Computed values

compound & symmetry & case & measured & method & remark & result \\
\hline
SnGe7 & Amm2 & uniaxially strained by -1% along [100] & - & PET-OMAD-S (machine-learned potential) & - & strain energy E_s 0.659 meV per atom; uniaxial stress (tension positive) -0.890 GPa \\
monoclinic caustic soda & - & +2.25% (010) biaxial strain, out-of-plane dimension fixed & - & PW91 & - & calculated E_gap 3.0 eV \\
Ga4PAs3 & Pm & - & - & TPSS & - & formation enthalpy -0.3 eV atom⁻¹ \\
GeSi3O8 & Cmmm & +3% (010) biaxial strain, out-of-plane dimension fixed & - & HSE06@PBE & - & calculated smallest direct gap 4.709 eV \\
TaP & P-6m2 & - & - & optB88-vdW & - & C13 147.9 GPa; C33 416.1 GPa; C44 191.7 GPa \\
BaAl2HfO6 & Imm2 & - & - & SevenNet-l3i5 (machine-learned potential) & - & formation enthalpy -2.9 eV atom⁻¹ \\
Mo4FeCoB4 & P4/m & +2% (110) biaxial strain, out-of-plane dimension fixed & - & r2SCAN+rVV10 & - & net spin moment 0.4 μB/atom \\
HfTa2C3 & I4/mmm & - & - & LDA (VWN) & - & calculated E_gap 0.0 eV \\
SnPtS3Se & - & ultrathin sheet & - & LDA & doubtful & conduction band minimum below the vacuum level 5.1 eV \\
hafnium monocarbide & P3m1 & - & - & r2SCAN & - & calculated smallest direct gap 1.058 eV \\
3R-copper(I) aluminate & - & - & density 5.104 g/cm³ (rhombohedral, X-ray), a = 2.86 Å (delafossite) & PBE & - & D_calc 4.957 g/cm^3; mean nearest-neighbour (NN) spacing 1.895 angstrom; unit-cell edge length a 2.882 angstrom; lattice parameter c 17.12 angstrom; shortest interatomic distance involving Cu 1.884 angstrom \\
SnGe3HfSiAs8 & Pm & - & - & PET-OMAD-S (machine-learned potential) & - & formation enthalpy 0.1 eV atom⁻¹ \\
α-quartz silicon dioxide & P3221 & [11-20] axis strained by +2%, remaining dimensions unchanged & unstrained SiO2 (α-quartz, P3121): band gap 8.9 eV & HSE06@PBE & - & calculated E_gap 7.6 eV \\
aluminium oxide & R3m & +1.5% (0001) biaxial strain, out-of-plane dimension fixed & - & PBEsol & - & strain energy E_s 7.425 meV per atom; average in-plane stress (tensile positive) 8.376 GPa \\
LaScO3 & P3m1 & - & LaScO3 (Pnma): volume 13.31 Å³/atom (diffraction) & MACE-MPA-0 (machine-learned potential) & - & cell volume per atom 14 Å3/atom \\
ThSbSe & P4/nmm & - & - & r2SCAN & - & cell volume per atom 27 Å3/atom \\
Hf4ZrN5 & R-3m & +3% (010) biaxial strain, out-of-plane dimension fixed & - & PBE & - & density of electronic states g(E) within roughly 0.2 eV on either side of the Fermi level 0.326 states/eV per atom \\
RuW7 & Im-3m & uniaxially strained by -0.8% along [111] & - & PBEsol & - & calculated E_gap 0.0 eV \\
Mg2SSe & P4/mmm & uniaxially strained by -1.5% along [110] & - & PBE & without LO-TO splitting & ω_max(Γ) 262 1/cm \\
hexagonal yttrium(III) oxide & P-3m1 & (0001) biaxial strain, ε = +1% & - & PBE & - & direction-averaged hole mass m_h (harmonic mean) 0.929 m_e; strain energy E_s 2.323 meV per atom; average in-plane stress (tensile positive) 2.675 GPa \\
tin(IV) nitride & I-43d & - & - & rVV10 & doubtful: the gap is so narrow that the bands may be inverted & direction-averaged hole mass m_h (harmonic mean) 0.890 m_e \\
MgZn7S8 & P3m1 & (0001) biaxial strain, ε = +2% & - & MACE-MPA-0 (machine-learned potential) & - & strain energy E_s 6.712 meV per atom; average in-plane stress (tensile positive) 2.528 GPa \\
GeSi11 & Pmm2 & - & - & PET-OMAD-S (machine-learned potential) & - & bulk modulus B 86 GPa \\
Co4Al3Si & R3 & - & - & PBEsol & - & net spin moment 0.0 μB/atom \\